Calculations on cubic plumbous fluoride with r2SCAN+rVV10 yield an elastic constant C33 of 116 GPa, an elastic constant C44 of 23.4 GPa and an elastic constant C66 of 23.4 GPa. Measurements on it find a C44 of 24.52 GPa (cubic, single crystal).

Calculations on zinc-blende aluminum monophosphide with PET-OMAD, harmonic, on a structure that the potential relaxed and DFT didn't (remark: without LO-TO splitting) yield a highest zone-center phonon frequency of 431 cm-1. When it is measured, the zone-centre TO phonon is 54.5 meV (zincblende).

With LDA, we obtain for spinel mercury thiochromite a lattice constant a of 10.029 Å. Experiment gives it a = 10.237 Å (spinel).

With revPBE, we obtain for orthorhombic tritantalum pentanitride (remark: without LO-TO splitting) a highest zone-center phonon frequency of 855 cm-1. Experimentally, Ta3N5 (orthorhombic Ta3N5, Cmcm) has a highest zone-centre phonon of 910 cm⁻¹ (film, 300 K, Raman spectroscopy).

Calculations on La<sub>3</sub>LuSe<sub>6</sub> (space group Pnnm) (based on the r²SCAN-rVV10 crystal structure) with mTASK yield a calculated band gap of 1.55 eV. Measurements on it find a band gap of 1.26 eV (powder, diffuse reflectance).

Calculations on spinel sodium wolframate (based on the r²SCAN-rVV10 crystal structure) with r²SCAN (remark: of the electrons alone, at long wavelengths) yield a refractive index of 1.66 and a birefringence of 0.000. In the lab, it shows a refractive index of 1.679 (powder, at 589 nm, grain immersion).

Calculations on aluminium tribromide (space group P2<sub>1</sub>/c) with rev-vdW-DF2 yield a volume of 32.4 Å³/atom. Experimentally, it has a volume of 33.86 Å³/atom (diffraction).

With CAM-B3LYP, we obtain for orthorhombic lithium gallium diselenide (r2SCAN-optimized structure) a calculated least direct gap of 5.75 eV. Measurements on LiGaSe2 (Pna21) find a band gap of 3.13 eV (295 K, optical transmittance).

Calculations on USi3 (space group Pm-3m) with optB88-vdW yield a spin moment of U of 0.00 μB.

With RPBE, we obtain for elemental lithium (space group Im-3m) an elastic constant C33 of 14.5 GPa, an elastic constant C44 of 11.1 GPa and an elastic constant C66 of 11.1 GPa. When Li (Im-3m) is measured, the C44 is 10.8 GPa (bcc, single crystal, 78 K, adiabatic).

Calculations on cubic dimagnesium silicide with BLYP yield a static dielectric constant of 25.7. When it is measured, the static permittivity is 20.

With r2SCAN+D4, we obtain for Mn<sub>2</sub>Al<sub>3</sub>Si<sub>3</sub>O<sub>11</sub>(OH)<sub>3</sub> (space group P2<sub>1</sub>/m) (remark: in its own antiferromagnetic order) a net magnetic moment of 0.00 μB/atom.

Calculations on AlB2-type zirconium boride with vdW-DF3-opt2 yield a lattice constant a of 3.161 Å and a lattice constant c of 3.534 Å. As measured, it has a = 3.167, c = 3.531 Å (AlB2-type hexagonal (C32), ceramic, X-ray diffraction).

With PBE0, we obtain for diopside (calcium magnesium disilicate) a calculated least direct gap of 7.73 eV.

Calculations on K4Si23 (space group Pm-3n) with HSE06+D3 yield a formation energy of -0.04 eV/atom.

With DD-RSH-CAM with spin-orbit coupling, we obtain for wurtz-kesterite Li<sub>2</sub>ZnSnSe<sub>4</sub> (r2SCAN-optimized structure) a calculated band gap of 3.14 eV. In experiments on it, the band gap is 1.87 eV (monoclinic).